First-principles data

Calculations on the CrRu₃(100) surface [#44] (slab thickness = 4.0 Å) with HISS yield a theoretical band gap of 0.00 eV. Calculations on the (100) surface of ZrTiSn [I4/mmm] (7.9 Å film) with HISS yield a theoretical band gap of 0.00 eV. With GW (G₀W₀@r2SCAN), we obtain for a (010)-oriented surface of PbS₂ (lead(IV) sulfide) [#58] (slab thickness = 10.5 Å) a theoretical band gap of 1.67 eV. Measurements on bulk CuGaO2 (R-3m) find a band gap of 2.55 eV (powder, optical absorption). Calculations on the alpha-copper gallium oxide(101̄0) surface (slab thickness = 6.9 Å) with HISS+SOC yield a theoretical band gap of 0.00 eV. With HSE06, we obtain for SrMgGe [#62] a theoretical band gap of 0.41 eV. Calculations on the (110) surface of Li2CaGe [Fm-3m] (6.9 Å film) with PBEsol yield a theoretical band gap of 0.00 eV. Calculations on Au₈Zn₂Sn [#12] with vdW-DF-cx yield a theoretical band gap of 0.00 eV. With r2SCAN, we obtain for La₄PtAu₂Pb [#8] a theoretical band gap of 0.00 eV.